Computed values

Crystal; Space group; Case; Method; Remark; Result; experiment
LaThSiI; P3m1, trigonal; -; r2SCAN; -; formation enthalpy -0.95 eV/atom; -
K2MgTe2; Ibam; -; HSE06; -; calculated minimum direct band gap 3.41 eV; -
Pd3Pb; Pm-3m, cubic; compare: elements; PBEsol; -; "V0 (PBEsol) 16.45 A^3/atom; E_f (PBEsol) -0.304 eV/atom"; volume 16.16 Å³/atom (diffraction), formation enthalpy -118 kJ/mol (give or take 0.032, by direct synthesis calorimetry)
WC-type MoP; -; (20-21) facet; r2SCAN; -; γ_surf 2.26 J/m^2; -
K2LiGaF6:Cr³⁺; -; -; our DFT code and PySCF (periodic CASCI); -; "²E level 1.943 eV; Franck–Condon excitation energy of the ⁴T_2 state 1.840 eV; emission photon energy 1.443 eV"; -
Lu5Ni2Sn; I4/mcm, tetragonal; -; r2SCAN; -; formation enthalpy -0.47 eV/atom; -
Dy3IrPt2Sn3; P-62m; -; r2SCAN; 4f moments left out; magnetization M 0.00 μB per atom; -
YPdCu4; F-43m, cubic; (111) facet; RPBE; -; E_ads(dissociated CH4, adjacent fragments, RPBE) 0.87 eV; -
CdThV2O8; I-4m2, tetragonal; -; r²SCAN+rVV10; -; "electron DOS mass 1.48 mₑ; electron effective mass in the lightest direction 1.57 mₑ; effective electron mass mn* in the direction of largest mass 1.59 mₑ; energy separation to the next conduction band at the CBM 0.20 eV; valence-band DOS effective mass 7.11 mₑ; hole effective mass in the lightest direction 4.21 mₑ"; -
Ge: germanium with 4 O and 1 Sn added, and 1 Ge removed, structure 93d648; -; -; our DFT code (PBEsol); -; energy relative to the starting structure -1.56 eV; -
BiBr3; C2/m, monoclinic; -; r²SCAN+rVV10; -; formation enthalpy -0.81 eV/atom; BiBr3 (P21/c): formation enthalpy -276.1 kJ/mol (298 K)
NaLiMgSe2; P3m1, trigonal; -; r²SCAN+U ΔSCF, scaled to measurement; -; "E_abs(Eu²⁺, lowest 4f→5d) 2.64 eV; spectral position of the Eu(II) 5d-4f emission 2.46 eV"; -
C: diamond with 4 H added, in charge state −1, structure 424cf7; -; -; our DFT code (PBEsol); -; energy relative to the starting structure -3.76 eV; -
CePa2; P6/mmm, hexagonal; (21-30) facet; PBE; -; E_vac − EF 3.35 eV; -
CsPt5GaBi2; P4/mmm, tetragonal; (001) facet, alternative slab cut; r²SCAN+rVV10; -; γ_surf 0.59 J/m^2; -
Ge–45% Si alloy with gallium doping of 10^20.55 cm⁻³, grown at 600 °C under a hydrogen partial pressure of 10^−1 bar and post-annealed at 300 °C; -; -; our DFT code (r²SCAN); an upper limit; common logarithm of the compensating charge per cubic centimetre 12; -